When HgZnS2 [P3m1] (+1.6% uniaxial strain along [0001]) is calculated with HSE06@PBE, the calculated direct gap E_g,dir is 1.220 eV.
We ran MS2 on F4Na3Rb [Imma, No. 74] (Imma atomic arrangement with 50% mixed pairs) (remark: doubtful: it includes the strain energy of another functional's geometry) and found that its relative energy vs. Cmmm ordering is 69.05 meV atom⁻¹.
When α-Ge3N4 (under biaxial strain of +1% in the (0001) plane, other dimensions fixed) is calculated with DFT (LDA), the ΔE vs. the undeformed cell is 3.244 meV atom⁻¹ and the average of the two in-plane principal stresses (tension taken as positive) is 4.261 GPa.
We ran MACE-MPA-0 (machine-learned potential) on Co3Fe2Ni3 [P4mm, No. 99] (+0.5% uniaxial strain parallel to [001]) and found that its volume is 11.3 Å3/atom.
When Co3CuZr8 [C222, No. 21] is calculated with DFT (PBE), the total magnetic moment per atom is 0.00 μ_B/atom.
We ran PBE+rVV10L on Mo2N [I41/amd] and found that its mean density of states in a window of roughly ±0.2 eV centred on E_F is 0.683 states/eV per atom.
When MoRe2O9 [P4/mmm] (+1% biaxial strain in the (100) plane) is calculated with DFT (PBEsol), the average of the two in-plane principal stresses (tension taken as positive) is 6.286 GPa.
We ran revPBE on SSe7Ta2W2 [P3m1, No. 156] and found that its mean density of states in a window of roughly ±0.4 eV centred on E_F is 0.359 states/eV per atom.
We ran PET-OMAD-S+D3(BJ) (machine-learned potential) on BrClK2O6 [R3m, No. 160] (+3.6% uniaxial strain parallel to [1-100]) and found that its ΔE vs. the undeformed cell is 1.015 meV atom⁻¹ and its stress along the uniaxial loading direction (positive for tension) is 0.640 GPa.
We ran DFT (PBE) on Al [I4/mmm, No. 139] and found that its DOS at E_F is 0.457 states/eV per atom, its mean Fermi velocity ⟨v_F⟩ is 14.99 10⁵ m/s and its ΔE vs. FCC is 71.49 meV atom⁻¹.
We ran PET-OMAD-S (machine-learned potential) on chalcopyrite N2NaP [I-42d, No. 122] (biaxially strained by -0.8% in the (001) plane) and found that its ΔE vs. the undeformed cell is 0.954 meV atom⁻¹ and its average of the two in-plane principal stresses (tension taken as positive) is -1.757 GPa.
We ran DFT (PBEsol) on AlSb [Pa-3] and found that its volume is 26.4 Å3/atom. When AlSb (F-43m) is measured, the volume is 28.86 Å³/atom (diffraction).